Simulation summary

- LiOH·H2O (space group P2), compare: structure: RPBE GGA-RPBE atomic volume 8.06 Å³ per atom, RPBE formation energy -1.068 eV per atom; vs experiment: LiH3O2 (C2/m): volume 7.59 Å³/atom (diffraction); LiOH(H2O) (C2/m): formation enthalpy -188.77 kcal/mol (single crystal, 298 K)
- In₂LiRu (space group Fm-3m, cubic), compare: mixture: RPBE GGA-RPBE atomic volume 17.84 Å³ per atom, RPBE formation energy -0.112 eV per atom; vs experiment: volume 16.69 Å³/atom (diffraction)
- Be₂CrN₄Sr (space group P31c, trigonal), compare: mixture: RPBE GGA-RPBE atomic volume 12.54 Å³ per atom, RPBE formation energy -0.679 eV per atom
- BHf₃Sb₃Zr₂ (space group P6₃/mcm, hexagonal), compare: elements: RPBE GGA-RPBE atomic volume 20.28 Å³ per atom, RPBE formation energy -0.652 eV per atom